crystal, space group, case, experiment, method, result
full-Heusler Co2GaMn, -, "double counting: fixed, bands: r2scan, kelvin: 600", -, r2SCAN+DMFT at 600 K with a fixed double counting, sensitivity of the electrical resistivity to a factor-of-ten decrease in the assumed scattering rate 12 %; thermoelectric power factor S²σ of the paramagnetic phase at 600 K from DMFT 0.1 μW/(cm K²); paramagnetic DMFT electronic thermal conductivity at 600 K 7.8 W/mK
Hf2ZrN2, R-3m, -, -, DFT-r2SCAN, formation enthalpy -1.63 eV per atom
Hf2BC, Cmcm, -, -, "the Boltzmann equation for a metal (r2SCAN, scaled by Ziman's formula, with PBEsol's spin-orbit correction)", "Ziman resistivity ρe-ph at T = 77 K (r²SCAN plus SOC correction, if any) 2.35 μΩ cm"
Sc4TaN5, I4/m, -, -, DFT-PBEsol, electrical resistivity due to phonon scattering at 300 K along the least resistive direction 17.26 μΩ cm; resistivity anisotropy ρ_max/ρ_min 1.03; phonon-limited electrical resistivity at 77 K from the Ziman formula 1.41 μΩ cm; temperature coefficient of the phonon-limited resistivity at 300 K 0.471 % per K; Drude transport lifetime τtr at T = 300 K 10.1 fs; Drude plasma frequency ωp from PBEsol 5.26 eV
Y3AlSe6, Cmc21, -, -, Boltzmann equation in r2SCAN+rVV10, "relative coherence contribution to the lattice thermal conductivity at 300 K (BTE, r2SCAN) 8.70 %; ratio of the largest to the smallest principal lattice thermal conductivity at 300 K in r2SCAN with van der Waals interactions 1.38; κ_lat along the lowest-conductivity axis (T = 300 K, r2SCAN+rVV10) 2.00 W/mK; mean relative phonon linewidth at 300 K (dispersion-corrected r2SCAN) 1.3 %; orientation-averaged phonon thermal conductivity at 300 K from r²SCAN Boltzmann transport calculations 2.48 W/mK"
BaLa2O5Zn, "I4/mcm, no. 140", -, "optical gap = 4.7 eV (roughly, from a Tauc plot for an indirect gap, at an unstated temperature, by diffuse reflectance, on a powder)", G0W0 with spin-orbit coupling, calculated band-gap energy 5.33 eV
KCuO, I4/mmm, -, -, r2SCAN+U+rVV10, shear elastic modulus 16 GPa; E-modulus 41 GPa
C3Hf2Zr, "P-3m1, no. 164", -, -, DFT-r2SCAN, formation enthalpy -1.05 eV per atom